With PBE+U, we obtain for TlVOF3 (space group P21) an E_f of -2.64 eV atom⁻¹.
Calculations on rhombohedral ordered MgS₀.₆Se₀.₄ (space group R3m) with PET-OMat-S (machine-learned potential) (remark: without LO-TO splitting) yield a top zone-centre optical mode of 385 cm^-1.
Calculations on monoclinic N₈Si₅Zr (space group Pm) with GFN1-xTB (tight binding) yield an isotropic aggregate V_S of 3.933 km s⁻¹ and an elastic Debye temperature θ_D of 574.5 K.
In the lab, unstrained InGaO3 (P63/mmc) shows a volume of 11.42 Å³/atom (diffraction). With PBEsol, we obtain for InGaO3 (space group Cm) (-0.75% uniaxial strain along [010]) an atomic volume of 12.0 Å^3/atom.
With LDA, we obtain for CaNbO2S (space group P4/mmm) an E_f of -2.55 eV atom⁻¹.
With PBEsol, we obtain for δ-Al₃Pd₂ (-3% biaxial strain parallel to (112̄0)) a N(E) within ~0.2 eV of E_F of 0.235 states/eV per atom and a mean in-plane stress (negative in compression) of -9.324 GPa.
With HSE06, we obtain for monoclinic ordered Sc₀.₆₂₅Al₀.₁₂₅In₀.₂₅N (space group P2) a calculated band gap E_g of 2.52 eV.
With PBE, we obtain for cubic Ag₃Pt (space group Pm3̄m) an E_f of 0.01 eV atom⁻¹.
Calculations on LaAlRu (space group Imma) (+2.25% biaxial strain in the (001) plane) with WC yield a calculated band gap E_g of 0.00 eV.
Calculations on monoclinic CN₇Zr₈ (space group C2/m) (under uniaxial strain of +2.4% in the [100] direction) with PBE yield an atomic volume of 12.4 Å^3/atom.
With PBE, we obtain for VNb (space group P21/m) a N(E) within ~0.2 eV of E_F of 1.641 states/eV per atom and an avg. Fermi velocity v_F of 3.055 10⁵ m/s.
Calculations on monoclinic ordered Sn₀.₅Si₀.₅O₂ (space group P2₁) with rigid-ion Morse (force field) (remark: doubtful: it relaxed to a cell whose proportions differ from the given one's by over 8%) yield a G_VRH of 30.16 GPa, a Young's modulus E in the Hill approximation of 62.64 GPa, a ν_VRH of 0.038, a polycrystalline P-wave velocity of 3.954 km s⁻¹, an isotropic aggregate V_S of 2.740 km s⁻¹ and an elastic Debye temperature θ_D of 363.6 K.